Simulation summary

With r2SCAN+rVV10, we obtain for BiSbSe3 (Pnma) (at 300 K) a κph of 1.1 W/(m K), an isotopically pure lattice thermal conductivity of 1.1 W/(m K), a lattice thermal conductivity including grain-boundary scattering (100 nm grains) of 0.89 W/(m K), a thermal diffusivity due to phonons of 0.81 mm²/s, a volumetric heat capacity at constant volume of 1.36 MJ/(m³ K) and a specific-heat-weighted anharmonic phonon linewidth in percent of frequency of 4.3. When BiSbSe3 (alloy, Pnma) is measured, the thermal conductivity is 0.6 W/(m K) (300 K).

Calculations on p-type transport in barium zincate (P3121) with r2SCAN with spin–orbit coupling yield a thermopower at 900 K for a doping level of 1e+18 cm⁻³ of 851 μV K⁻¹, a thermopower at 900 K for a doping level of 1e+19 cm⁻³ of 653 μV K⁻¹, a thermopower at 900 K for a doping level of 1e+20 cm⁻³ of 455 μV K⁻¹ and a thermopower at 900 K for a doping level of 1e+21 cm⁻³ of 260 μV K⁻¹.

With r2SCAN+rVV10, we obtain for YPaSe4 (C2/m) a per-axis rms displacement of Y atoms from equilibrium at 298 K of 0.117 Å, a per-axis rms displacement of Pa atoms from equilibrium at 298 K of 0.100 Å and a per-axis rms displacement of Se atoms from equilibrium at 298 K of 0.112 Å.

With r2SCAN+U, we obtain for MnGeO4 (Cmmm) (at 600 K) a median free path ℓ of the phonons that carry heat of 25 nm, a median vg of heat-carrying phonons of 4.7 km/s and a median lifetime of the phonons responsible for heat conduction of 4.8 ps.

With r2SCAN, we obtain for Hf2RuPdSb2 (I-42d) a per-axis rms displacement of Hf atoms from equilibrium at 0 K of 0.029 Å, a per-axis rms displacement of Ru atoms from equilibrium at 0 K of 0.032 Å, a per-axis rms displacement of Pd atoms from equilibrium at 0 K of 0.034 Å and a per-axis rms displacement of Sb atoms from equilibrium at 0 K of 0.032 Å.

Calculations on CaAl2Si2 (P-3m1) with r2SCAN with spin–orbit coupling (remark: The undoped crystal's own electrons and holes change the coefficient by 10 μV/K or more up to 10²⁰ per cm³ at 300 K, up to 10²⁰ at 600 K and up to 10²¹ at 900 K, and the second set's often at heavier doping and lower temperature too. Those values, of which some even have their sign reversed, hang on the overlap, and on giving electrons and holes the same relaxation time. r2SCAN can close a real gap. HSE06 gives these bands no gap) yield an undoped Seebeck coefficient at 300 K of -25 μV K⁻¹, an undoped Seebeck coefficient at 600 K of -35 μV K⁻¹ and an undoped Seebeck coefficient at 900 K of -40 μV K⁻¹.

Calculations on Ag2SiP2 (I-42d) with r2SCAN yield a heat of formation of -0.12 eV per atom.

Calculations on CdBe2Se3 (Fdd2) with r2SCAN (remark: signs depend on the cell's orientation) yield a purely electronic Pockels coefficient r13 of 1.14 pm/V, a purely electronic Pockels coefficient r23 of -1.18 pm/V, a purely electronic Pockels coefficient r42 of -1.22 pm/V, a purely electronic Pockels coefficient r51 of 1.19 pm/V and a purely electronic Pockels coefficient r33 of -0.06 pm/V.

Calculations on D019 MoIr3 with r2SCAN yield an upper limit of the phonon spectrum of 256 cm⁻¹, an average phonon frequency of 166 cm⁻¹, an equivalent Debye temperature for the first phonon frequency moment of 318 K, a maximum phonon gap of 0 cm⁻¹, a phonon zero-point energy EZP of 30.8 meV atom⁻¹ and a specific heat at constant volume at 298 K of 0.140 J/g·K.

With r2SCAN+rVV10 and r2SCAN, we obtain for Ba4OI6 (P63mc) (remark: signs depend on the cell's orientation) a piezoelectric stress coefficient e15 of -0.02 C/m², a piezoelectric stress coefficient e31 of 0.05 C/m² and a piezoelectric stress coefficient e33 of -0.16 C/m².

Calculations on Zn2FeWO6 (P1) with r2SCAN+U and HSE06 (remark: signs depend on the cell's orientation) yield a piezoelectric strain coefficient d11 of -2.6 pC/N, a piezoelectric strain coefficient d12 of 3.4 pC/N, a piezoelectric strain coefficient d13 of 0.5 pC/N, a piezoelectric strain coefficient d14 of -4.2 pC/N, a piezoelectric strain coefficient d15 of 11.8 pC/N and a piezoelectric strain coefficient d16 of 1.1 pC/N.

Calculations on NH4Ni(HCO2)Cl2 (C2/c) with r2SCAN+U+rVV10 yield a phonon free energy at 50 K of 179 meV atom⁻¹, a phonon free energy at 100 K of 178 meV atom⁻¹, a phonon free energy at 200 K of 169 meV atom⁻¹, a phonon free energy at 298 K of 154 meV atom⁻¹, a phonon free energy at 600 K of 84 meV atom⁻¹ and a phonon free energy at 1000 K of -51 meV atom⁻¹.

Calculations on BaO2 (Pnma) with r2SCAN yield a heat of formation of -2.06 eV per atom. In the lab, BaO2 (I4/mmm) shows a formation enthalpy of -152.5 kcal/mol (298 K).

With HSE06 with spin–orbit coupling, we obtain for electrons in AgHgPS4 (Pc) a peak relaxation-time-normalized power factor at 300 K with S at least 100 μV K⁻¹ in absolute value of 2.2 ×10¹⁰ W/(m K² s), a peak relaxation-time-normalized power factor at 600 K with S at least 100 μV K⁻¹ in absolute value of 5.8 ×10¹⁰ W/(m K² s) and a peak relaxation-time-normalized power factor at 900 K with S at least 100 μV K⁻¹ in absolute value of 11 ×10¹⁰ W/(m K² s).

With r2SCAN+rVV10 and r2SCAN, we obtain for aluminum selenide (Cc) an elastic constant C46 of -9.6 GPa.

With r2SCAN, we obtain for yttrium borohydride (Fm-3c) a Fröhlich α (electrons) of 2.77, an Eb (electron polaron) of 174 meV, an electron polaron mass of 1.5 mₑ, a Fröhlich coupling constant α for holes of 3.13, a hole polaron stabilization energy of 198 meV and a polaron mass for holes of 2.7 mₑ.